DFT results

According to the study of a molecule's splitting in DFT (r2SCAN, on a path from the gas that only a learned potential relaxed), a (112)-oriented NbPd₆Zn surface (#123) (remark: on (112)) has a barrier to splitting gaseous H2S in r2SCAN of 0.00 eV. According to r²SCAN, Mg₅Cd₂In₅ (#12) has a volume of 22.9 Å³ per atom. At the PBEsol level, a (310)-oriented Zr₄NbC₄ surface (#87) shows a surface energy of 1.99 J/m². At the r²SCAN level, MnAl3 (Cmcm) shows a density of 3.71 g/cm³, an energy above competing phases of 97 meV/atom, a cohesive energy of 3.63 eV/atom and a states at Fermi level of 0.38 per eV per atom. Measurements on MnAl3 (phase not stated) find a density of 3.896 g/cm³ (X-ray). At the r2SCAN+rVV10 level, interstitial Cl in HgSn3SbP (P21/m) shows a change of the cell's net moment with one Cl atom added of 0.00 μB. According to PBEsol, Hf₂TiSi₂ (#127) has an energy of formation of -0.85 eV per atom. At the r²SCAN level, Gd₂CoAl₄Ge₂ (#139) shows an energy of formation of -0.66 eV per atom. According to r2SCAN+rVV10, KBa₄O₅ (#71) has a density of 5.40 g/cm³, an energy above competing phases of 58 meV/atom, a cohesive energy of 4.86 eV/atom and a states at Fermi level of 0.52 per eV per atom. At the RPBE level, a (021)-oriented LiNiCu₂ surface (#65) shows an adsorption energy of whole H2O in RPBE of -0.45 eV. At the HSE06 level, calcium metagermanate wollastonite shows a calculated least direct gap of 5.56 eV, a density of 3.66 g/cm³ and an energy above competing phases of -14 meV/atom. Experiment gives it a density of 3.75 g/cm³ (wollastonite type). According to r2SCAN+rVV10, CuTa2Te4 (Pm) has a density of 9.17 g/cm³, an energy above competing phases of 31 meV/atom, a cohesive energy of 4.74 eV/atom and a states at Fermi level of 0.40 per eV per atom. At the r²SCAN level, Tl2Hf5N3 (R-3m) shows a shear modulus of 96 GPa and a Young's modulus of 242 GPa. According to r²SCAN, Cd₂BeO₃ (#36) has an energy of formation of -1.75 eV per atom. According to r²SCAN, Tc₂Fe₃Al₄ (#164) has a net moment of 0.40 μB per atom. According to r²SCAN, U₂Pt₃Al (#12) has a net moment of 0.00 μB per atom. At the r²SCAN level, Ca₂Zn₆Ge₃ (#189) shows a volume of 18.6 Å³ per atom. According to r2SCAN+rVV10, Y₄InSe₆ (#63) has an elongation of the equilibrium shape of 1.12, a flatness of the equilibrium shape of 1.019, a share of the equilibrium shape on its main form of face of 43 %, a mean surface energy of the equilibrium shape of 0.61 J/m², a formation energy of a 5 nm particle of -1.738 eV per atom and a sphericity of the equilibrium shape of 0.89. According to r2SCAN+U, alpha-sodium manganese dioxide (#12) has a largest atomic moment of 3.32 μB, a magnetisation of 0.00 T and a lead of parallel spins over the best other order of -48 meV per magnetic atom. Experiment gives it an ordered moment of 2.92 μB (for Mn, neutron powder diffraction). According to r2SCAN+U, FeMo7(P2O7)8 (P-1) has a bulk modulus of 61 GPa. At the r²SCAN level, a (111)-oriented L12 Pd₃Au surface (#221) shows a surface energy of 1.39 J/m². According to r²SCAN, zinc orthotitanate (#62) has a bulk modulus of 62 GPa. Measurements on Zn2TiO4 (alloy, Fd-3m) find a bulk modulus of 162 GPa (synchrotron XRD in a diamond-anvil cell). According to PBEsol, Nb3Cr3C (Fd-3m) has a shear modulus of 134 GPa and a Young's modulus of 342 GPa. According to r²SCAN, the (132) surface of GdZn3 (Pnma) has a surface energy of 1.29 J/m². According to r²SCAN, MgAl₂SiN₄ (#121) has a binding energy of a hydrogen-like donor of 95.2 meV, an orbital radius of a hydrogen-like donor of 9.3 Å and a static permittivity that screens a point charge of 8.1. According to an optimally tuned hybrid (PBE-based, with a spin-orbit correction), SrAgP (P63/mmc) has a calculated excess of the least direct gap over the band gap, by the optimally tuned hybrid of 0.00 eV. According to r²SCAN, Mn₂CoB₂ (#127) has a density of 6.96 g/cm³, an energy above competing phases of 8 meV/atom, a cohesive energy of 5.10 eV/atom and a states at Fermi level of 0.34 per eV per atom. At the r2SCAN+rVV10 level, CsDyZnSe3 (Cmcm) shows a shear modulus of 20 GPa and a Young's modulus of 48 GPa. At the the study of doping limits (r2SCAN, against HSE06's band edges) level, Cs₂HfO₃ (#63) shows a n-type doping limit below the conduction-band bottom of 0.86 eV. At the PBEsol level, NiRhSb₆ (#12) shows a shear modulus of 45 GPa and a Young's modulus of 115 GPa. At the r²SCAN level, In₈Cr(PF₆)₇F₆ (#1) shows a density of 3.65 g/cm³, an energy above competing phases of 83 meV/atom and a cohesive energy of 4.00 eV/atom. At the r²SCAN level, Mn₅Si (#12) shows a largest atomic moment of 3.44 μB, a magnetisation of 0.08 T and a size of the spin polarisation at Fermi level of 38 %. At the HSE06 level, TlCr₃O₈ (#12) shows a largest atomic moment of 2.37 μB, a magnetisation of 0.00 T and a lead of parallel spins over the best other order of -7 meV per magnetic atom.